{"formula": "NiAg2CuIn2", "sg": "P3m1", "xc": "DFT (LDA)", "density of states within about 0.2 eV of the Fermi level [states/eV per atom]": 0.327}
{"formula": "RhCu3", "sg": "I4/mmm", "xc": "DFT (LDA)", "density of states within about 0.2 eV of the Fermi level [states/eV per atom]": 0.693, "mean Fermi velocity [10⁵ m/s]": 2.213}
{"formula": "SnSi3C2Ge2", "sg": "P-4m2", "xc": "DFT (LDA)", "density of states within about 0.2 eV of the Fermi level [states/eV per atom]": 0.174}
{"formula": "HfZrI4Cl2", "sg": "C2", "case": "(001) in-plane biaxial strain of +2%", "xc": "DFT (LDA)", "remark": "doubtful", "density of states within about 0.2 eV of the Fermi level [states/eV per atom]": 0.496}
{"formula": "Zr5Si4", "sg": "R-3m", "case": "+2.25% biaxial strain in the (0001) plane", "xc": "DFT-r2SCAN", "density of states within about 0.2 eV of the Fermi level [states/eV per atom]": 0.355, "mean in-plane stress, positive in tension [GPa]": 2.096}
{"formula": "RuNi4Al5", "sg": "P4/mmm", "case": "+1.5% [001] uniaxial strain", "xc": "DFT-r2SCAN", "density of states within about 0.2 eV of the Fermi level [states/eV per atom]": 0.421, "energy relative to the unstrained cell [meV/atom]": 1.152, "uniaxial stress, positive in tension [GPa]": 2.230}
{"formula": "TiPt3SiGe", "sg": "P-6m2", "xc": "DFT-r2SCAN", "density of states within about 0.2 eV of the Fermi level [states/eV per atom]": 0.432, "spin polarisation near the Fermi level [%]": 21.86, "largest spin moment on one atom [μB]": 0.527}
{"formula": "V5Mo2", "sg": "I4/mmm", "xc": "r2SCAN+rVV10", "density of states within about 0.2 eV of the Fermi level [states/eV per atom]": 1.188}
{"formula": "Ti2RuCoSb2", "sg": "R3m", "case": "at the lattice parameters of Ti2FeCoSb2", "xc": "DFT (LDA)", "density of states within about 0.2 eV of the Fermi level [states/eV per atom]": 0.961}
{"formula": "YCoGe", "sg": "P63/mmc", "xc": "DFT-PBEsol", "density of states within about 0.2 eV of the Fermi level [states/eV per atom]": 0.893, "shear modulus (Hill average) [GPa]": 41.70, "Young's modulus (Hill average) [GPa]": 110.8, "elastic constant C11 [GPa]": 202.8, "elastic constant C12 [GPa]": 115.3, "elastic constant C13 [GPa]": 92.04}
{"formula": "Y2GeC", "sg": "P63/mmc", "xc": "HISS", "density of states within about 0.2 eV of the Fermi level [states/eV per atom]": 0.149}
{"formula": "Ag5Pd3Al", "sg": "Imm2", "xc": "MS2", "density of states within about 0.2 eV of the Fermi level [states/eV per atom]": 0.297}
{"formula": "Zr2PdMn3Al2", "sg": "P3m1", "case": "ferromagnetic configuration", "xc": "DFT (LDA)", "density of states within about 0.2 eV of the Fermi level [states/eV per atom]": 1.135, "spin polarisation near the Fermi level [%]": -34.18, "largest spin moment on one atom [μB]": 2.936}
{"formula": "Ta2V3Rh", "sg": "R-3m", "xc": "AM05", "density of states within about 0.2 eV of the Fermi level [states/eV per atom]": 1.062}
{"formula": "cobalt metagermanate", "sg": "Cmcm", "xc": "DFT-PBEsol", "remark": "not the ground state", "density of states within about 0.2 eV of the Fermi level [states/eV per atom]": 0.324, "spin polarisation near the Fermi level [%]": -99.99, "largest spin moment on one atom [μB]": 2.543, "experiment": "CoGeO3 (C2/c): ordered moment = 4.39 μB (single crystal, for Co, 3 K, single-crystal neutron diffraction)"}
{"formula": "CsNaCd2Sb2", "sg": "P-3m1", "xc": "PBEsol+D3(BJ)", "density of states within about 0.2 eV of the Fermi level [states/eV per atom]": 0.069}
{"formula": "FeRhPd2", "sg": "P4/mmm", "case": "at the lattice parameters of FeRhNi2", "xc": "DFT-PBEsol", "density of states within about 0.2 eV of the Fermi level [states/eV per atom]": 1.019, "mean Fermi velocity [10⁵ m/s]": 3.294, "spin polarisation near the Fermi level [%]": -11.29, "shear modulus (Hill average) [GPa]": 169.1, "Young's modulus (Hill average) [GPa]": 453.3, "elastic constant C11 [GPa]": 600.0}
{"formula": "A15 V3Au", "sg": "Pm-3n", "case": "-1% [001] uniaxial strain", "xc": "DFT-r2SCAN", "density of states within about 0.2 eV of the Fermi level [states/eV per atom]": 1.593, "energy relative to the unstrained cell [meV/atom]": 1.567, "uniaxial stress, positive in tension [GPa]": -3.420}
{"formula": "Nb2ZrSeTe5", "sg": "P3m1", "case": "(0001)-plane biaxial strain: +2.4%, cell clamped out of plane", "xc": "MGGAC", "density of states within about 0.2 eV of the Fermi level [states/eV per atom]": 0.651}
{"formula": "Sc3Sb2Te", "sg": "P-3m1", "case": "at the lattice parameters of Y3Sb2Te", "xc": "DFT-PBEsol", "density of states within about 0.2 eV of the Fermi level [states/eV per atom]": 0.451, "shear modulus (Hill average) [GPa]": 26.49, "Young's modulus (Hill average) [GPa]": 63.18, "elastic constant C11 [GPa]": 69.30, "elastic constant C12 [GPa]": 16.74, "elastic constant C13 [GPa]": 17.58}
{"formula": "InAl3N3As", "sg": "Cm", "xc": "DFT-r2SCAN", "density of states within about 0.2 eV of the Fermi level [states/eV per atom]": 0.181}
{"formula": "Cu2Al3", "sg": "P-3m1", "case": "(10-10) in-plane biaxial strain of -1.6%", "xc": "r2SCAN+D3(BJ)", "density of states within about 0.2 eV of the Fermi level [states/eV per atom]": 0.214}
{"formula": "Ba3Ag2Bi4", "sg": "C2/m", "xc": "WC", "density of states within about 0.2 eV of the Fermi level [states/eV per atom]": 0.308}
{"formula": "TaCo2Al5", "sg": "I4/mmm", "case": "at a pressure of 6 GPa", "xc": "DFT-PBEsol", "density of states within about 0.2 eV of the Fermi level [states/eV per atom]": 0.186, "shear modulus (Hill average) [GPa]": 121.6, "Young's modulus (Hill average) [GPa]": 298.1, "elastic constant C11 [GPa]": 334.0, "elastic constant C12 [GPa]": 102.1, "elastic constant C13 [GPa]": 118.3}
{"formula": "Nb4Mo3Ru", "sg": "Pmmm", "case": "(001) in-plane biaxial strain of +2%", "xc": "LDA (VWN)", "density of states within about 0.2 eV of the Fermi level [states/eV per atom]": 0.624}
{"formula": "InGa2", "sg": "I4/mmm", "case": "+1% uniaxial strain along [100]", "xc": "HSEsol", "remark": "doubtful: the k-mesh, or the interpolation on it, may be too coarse", "density of states within about 0.2 eV of the Fermi level [states/eV per atom]": 0.305, "mean Fermi velocity [10⁵ m/s]": 13.42}
{"formula": "USiS", "sg": "P4/nmm", "case": "(001) in-plane biaxial strain of +1.6%", "xc": "PBEsol+SOC", "density of states within about 0.2 eV of the Fermi level [states/eV per atom]": 1.686, "largest spin moment on one atom [μB]": 1.238, "largest orbital moment on one atom, in size [μB]": 1.609}
{"formula": "Ag4Au5Cu", "sg": "P2/m", "xc": "DFT-HSE06", "density of states within about 0.2 eV of the Fermi level [states/eV per atom]": 0.205}
{"formula": "La2AgHg", "sg": "Fm-3m", "xc": "SG4", "remark": "doubtful", "density of states within about 0.2 eV of the Fermi level [states/eV per atom]": 1.163}
{"formula": "Ni2Al3", "sg": "I4/mmm", "xc": "HLE17", "density of states within about 0.2 eV of the Fermi level [states/eV per atom]": 0.259}
{"formula": "SrMgAg2Ga2", "sg": "P-3m1", "xc": "DFT (LDA)", "density of states within about 0.2 eV of the Fermi level [states/eV per atom]": 0.412}
{"formula": "MgCoAu2B", "sg": "P4/mmm", "case": "at the lattice parameters of MgCoCu2B", "xc": "DFT-r2SCAN", "density of states within about 0.2 eV of the Fermi level [states/eV per atom]": 0.353, "spin polarisation near the Fermi level [%]": -23.35, "largest spin moment on one atom [μB]": 1.185}